| Formula | Space group | Case | Functional | Calculated band gap [eV] | experiment |
|---|---|---|---|---|---|
| RuPdSi2 | P21 | (001) surface, 4.7 Å film | HSE06 | 0.55 | - |
| AlH3 | R-3c | - | PBE+D3 | 2.17 | optical gap = 3.72 eV (powder, UV-vis diffuse reflectance absorption edge) |
| AlGaLi<sub>2</sub>O<sub>4</sub> | C2/m, No. 12 | (010) surface plane, thickness t = 5.7 Å | PBEsol | 3.08 | - |
| 2H-AlN | - | - | mBJ | 5.15 | band gap = 6.28 eV (hexagonal, 0 K) |
| SnSi2 | C2/m | - | HSE06 | 0.77 | - |
| Mo<sub>2</sub>W<sub>2</sub>Nb | Fmmm, No. 69 | (010) surface plane, thickness t = 9.0 Å | PBEsol | 0.00 | - |
| MoW | Imma, No. 74 | (001) surface plane, thickness t = 17.8 Å | PBE | 0.00 | - |
| ZrRu | - | (110)-oriented film, thickness t ≈ 11 Å | PBE+SOC | 0.00 | - |
| ScPO<sub>4</sub> | I-4, No. 82 | (100) surface plane, thickness t = 11.4 Å | PBE0 | 5.16 | bulk ScPO4 (I41/amd): band gap = 7.2 eV |
| InSc<sub>4</sub>LaN<sub>6</sub> | C2/m, No. 12 | - | HSE06 | 1.88 | - |
| PtCrTe<sub>2</sub> | P-3m1, No. 164 | - | PBEsol | 0.00 | - |
| BaSrHfZrO6 | I-4 | (100) surface, 5.9 Å film | revTPSS | 3.76 | - |
| GeSiC<sub>2</sub> | R3m, No. 160 | - | HSE06@PBE | 2.28 | - |
| stishovite (SiO<sub>2</sub>) | - | (100) surface plane, thickness t = 6.3 Å | WC | 4.64 | bulk SiO2 (P42/mnm): optical gap = 8.75 eV (single crystal, 290 K, optical absorption threshold) |
| MgCaC<sub>2</sub>N<sub>4</sub> | C2/m, No. 12 | (010) surface plane, thickness t = 8.6 Å | HSE06@PBE | 4.09 | - |
| Co2CuS4 | Fd-3m | - | r2SCAN | 0.00 | band gap = 0 eV (a metal, no gap) |
| Cs<sub>2</sub>ClBr | R-3m, No. 166 | (10-10) surface plane, thickness t = 7.4 Å | HSE06@PBE | 4.70 | - |
| NbCrSe<sub>4</sub> | - | 2D sheet | PW91 | 0.00 | - |
| Cd<sub>2</sub>P<sub>3</sub>I | C2/c, No. 15 | (001) surface plane, thickness t = 3.7 Å | PBE | 1.29 | bulk Cd2P3I (C2/c): band gap = 1.74 eV (powder) |
| Al<sub>2</sub>YN<sub>3</sub> | Cmc2<sub>1</sub>, No. 36 | - | HSE06 | 3.51 | - |
| In<sub>6</sub>Se<sub>5</sub>S | Cm, No. 8 | 2D sheet, 2L | PBE+D3(BJ) | 1.09 | - |
| SrAl2Si2 | P-3m1 | (11-20) surface, 8.4 Å film | r2SCAN | 0.62 | - |
| NiSi<sub>2</sub> | Fm-3m, No. 225 | (111) surface plane, thickness t = 6.2 Å | r2SCAN | 0.00 | - |
| Al<sub>2</sub>YLaO<sub>6</sub> | R32, No. 155 | - | HSEsol | 6.17 | - |